Crystal & Space group & System & Theory & Remark & Atomic volume [Å³ per atom] & measured \\
\hline
Li3SbTe3S & R3m & - & SevenNet-l3i5 (machine-learned potential) & - & 34.6 & - \\
intermetallic TiWAl$_{6}$ & #123 & -1.6% equibiaxial strain in (001) & EAM (force field) & doubtful: it relaxed to a cell whose proportions differ from the given one's by over 8% & 16.7 & - \\
intermetallic PtSn$_{4}$ & #68 & +1.5% [001] uniaxial strain & PET-MAD-S 1.6 (machine-learned potential) & - & 24.2 & unstrained PtSn4 (Ccce): volume 23.39 Å³/atom (diffraction) \\
ε-iron monosilicide & - & at 4 GPa & DFT (r2SCAN) & - & 10.6 & - \\
magnesium zinc oxide (MgZnO$_{2}$) & #156 & -3% equibiaxial strain in (10$\bar{1}$0) & DFT (r2SCAN) & - & 9.1 & - \\
α-quartz silicon(IV) oxide & - & -2% equibiaxial strain in (0001) & Tersoff (force field) & - & 13.5 & unstrained SiO2 (P3221): volume 12.56 Å³/atom (diffraction) \\
YN (yttrium(III) nitride) & #194 & wurtzite starting geometry & DFT-PBE & - & 17.3 & YN (Fm-3m): volume 14.65 Å³/atom (diffraction) \\
tantalum molybdenum carbide (Ta$_{2}$MoC$_{3}$) & #12 & +1.5% [001] uniaxial strain & DFT (r2SCAN) & - & 11.0 & - \\
calcite-type GaBO3 & R-3c & - & DFT (r2SCAN) & - & 8.6 & volume 8.53 Å³/atom (100 K, diffraction) \\
C$_{2}$PbSi$_{2}$Sn & #156 & -2.4% [0001] uniaxial strain & rev-vdW-DF2 & - & 16.3 & - \\
ruthenium cobalt nickel silicide (RuCoNi$_{2}$Si$_{8}$) & #160 & - & DFT-PBEsol & - & 13.3 & - \\
BaSrZr2O6 & P4/mmm & -1.5% biaxial strain in the (001) plane & rigid-ion Morse (force field) & - & 14.2 & - \\
magnesium cadmium telluride (MgCd$_{5}$Te$_{6}$) & #156 & - & DFT-PBEsol & - & 34.1 & - \\
GeSi2O6 & C2 & -2.25% biaxial strain in the (100) plane & rigid-ion Morse (force field) & - & 13.3 & - \\
BGaIn$_{4}$Sb$_{6}$ & #8 & - & DFT (LDA) & - & 29.7 & - \\
CaH$_{2}$InN & #187 & at 3 GPa & vdW-DF-cx & - & 17.3 & - \\
titanium niobium carbide (Ti$_{3}$NbC$_{4}$) & #215 & - & GFN1-xTB (tight binding) & - & 12.0 & - \\
barium strontium vanadium oxide (Ba$_{2}$SrV$_{2}$O$_{8}$) & #160 & - & PBE+U & - & 15.8 & - \\
iron nickel boride (FeNiB$_{2}$) & #26 & +0.75% equibiaxial strain in (001) & PET-MAD-S 1.6 (machine-learned potential) & - & 7.8 & - \\
NbSi4C4Sn & Imm2 & - & MACE-MPA-0 (machine-learned potential) & - & 13.6 & - \\
LaAlO$_{3}$ (lanthanum aluminium oxide) & #156 & - & DFT-PBE & - & 13.9 & LaAlO3 (Pm-3m): volume 11.11 Å³/atom (diffraction) \\
magnesium cadmium zinc oxide (Mg$_{3}$CdZn$_{4}$O$_{8}$) & #6 & +1.2% equibiaxial strain in (001) & DFT-PBE & - & 13.0 & - \\
scandium indium nitride (Sc$_{3}$InN$_{4}$) & #12 & - & DFT-PBE & - & 11.9 & - \\
platinum lead antimonide (Pt$_{6}$PbSb) & #123 & +1.5% [110] uniaxial strain & PET-OMat-S (machine-learned potential) & - & 17.4 & - \\